{"formula": "Li2PdH4", "sg": "I4/mmm", "xc": "MACE-MPA-0+D3(BJ) (machine-learned potential)", "volume [Å³/atom]": 9.0}
{"formula": "CdBe3Se2Te2", "sg": "Pm", "xc": "PBEsol", "volume [Å³/atom]": 22.2}
{"formula": "SnS", "sg": "Pnma", "case": "-0.8% biaxial strain in the (010) plane", "xc": "PBEsol", "volume [Å³/atom]": 23.2, "measured": "unstrained SnS (Pnma): volume 24.19 Å³/atom (diffraction)"}
{"formula": "Sb6Se2Te7", "sg": "C2/m", "xc": "rev-vdW-DF2", "volume [Å³/atom]": 31.6}
{"formula": "SnO2", "sg": "P6222", "xc": "r2SCAN", "volume [Å³/atom]": 22.7, "measured": "SnO2 (P42/mnm): volume 11.91 Å³/atom (diffraction)"}
{"formula": "SnGe2SiO8", "sg": "Immm", "xc": "PET-MAD-S 1.6 (machine-learned potential)", "volume [Å³/atom]": 9.6}
{"formula": "Ca2WTeO8", "sg": "I-4", "xc": "LAK", "volume [Å³/atom]": 13.4}
{"formula": "Fe5Pt", "sg": "P-3m1", "xc": "PBE", "volume [Å³/atom]": 12.8}
{"formula": "AlGaO3", "sg": "R32", "xc": "r2SCAN", "volume [Å³/atom]": 9.2}
{"formula": "SnCuPF", "sg": "P4/mmm", "xc": "PBE+D3(BJ)", "volume [Å³/atom]": 17.4}
{"formula": "NdZn2Si2", "sg": "I4/mmm", "case": "at 8 GPa", "xc": "PBEsol", "volume [Å³/atom]": 16.0}
{"formula": "Na4SnO4", "sg": "P-1", "xc": "PET-OMAD-S (machine-learned potential)", "volume [Å³/atom]": 15.1, "measured": "volume 15.05 Å³/atom (293 K, diffraction)"}
{"formula": "Ba2TiPbO6", "sg": "Fm-3m", "xc": "WC", "volume [Å³/atom]": 14.1}
{"formula": "In2GeSiO7", "sg": "Cm", "case": "+2.4% biaxial strain in the (001) plane", "xc": "SevenNet-0 (machine-learned potential)", "volume [Å³/atom]": 13.2}
{"formula": "Nb3TiN4", "sg": "P-6m2", "xc": "PBE", "volume [Å³/atom]": 10.7}
{"formula": "TaNbW2Te8", "sg": "P-6m2", "xc": "vdW-DF-C09", "volume [Å³/atom]": 25.5}
{"formula": "orthorhombic SrZrO3", "sg": "Pnma", "xc": "MACE-MPA-0+D3(BJ) (machine-learned potential)", "volume [Å³/atom]": 14.1, "measured": "volume 13.79 Å³/atom (diffraction)"}
{"formula": "Fe2Co3Pt3", "sg": "P-4m2", "xc": "PBE", "volume [Å³/atom]": 13.1}
{"formula": "ReO3", "sg": "P6322", "xc": "PBEsol", "volume [Å³/atom]": 11.3, "measured": "ReO3 (Pm-3m): volume 13.02 Å³/atom (diffraction)"}
{"formula": "Tb9Mo4Fe", "sg": "P63/mmc", "xc": "PBE", "volume [Å³/atom]": 24.1}
{"formula": "Zn5HgSTe5", "sg": "Cm", "xc": "PBE", "volume [Å³/atom]": 29.3}
{"formula": "fcc Pd", "case": "-3% biaxial strain in the (110) plane", "xc": "MEAM (force field)", "volume [Å³/atom]": 14.4, "measured": "unstrained Pd (Fm-3m): volume 14.75 Å³/atom (diffraction)"}
{"formula": "PbSn5O6", "sg": "P4mm", "case": "+1.5% biaxial strain in the (001) plane", "xc": "rev-vdW-DF2", "volume [Å³/atom]": 18.7}
{"formula": "TaVN2", "sg": "P-6m2", "case": "at 12 GPa", "xc": "r2SCAN", "volume [Å³/atom]": 9.5}
{"formula": "Al3V3N8", "sg": "P-6", "case": "-0.8% uniaxial strain along [1-100]", "xc": "PBEsol", "volume [Å³/atom]": 12.4}
{"formula": "Tl2CO3", "sg": "C2/m", "case": "+4.5% biaxial strain in the (010) plane", "xc": "PBEsol", "volume [Å³/atom]": 17.9}
{"formula": "BaSrNI", "sg": "R3m", "xc": "PBE", "volume [Å³/atom]": 30.5}
{"formula": "bcc Rb", "xc": "r²SCAN+D3(BJ)", "volume [Å³/atom]": 92.2, "measured": "volume 88.37 Å³/atom (77 K, diffraction)"}
{"formula": "MnIrB2P2", "sg": "P1", "xc": "PBEsol", "volume [Å³/atom]": 11.3}
{"formula": "Pb2Bi2O5", "sg": "P21/c", "xc": "PBEsol", "volume [Å³/atom]": 17.4}
{"formula": "Sr2ZnS3", "sg": "Pnma", "case": "+1.2% biaxial strain in the (001) plane", "xc": "PET-OMAD-S (machine-learned potential)", "volume [Å³/atom]": 23.1}
{"formula": "MnCoNiAl", "sg": "P4mm", "xc": "PBEsol", "volume [Å³/atom]": 11.5}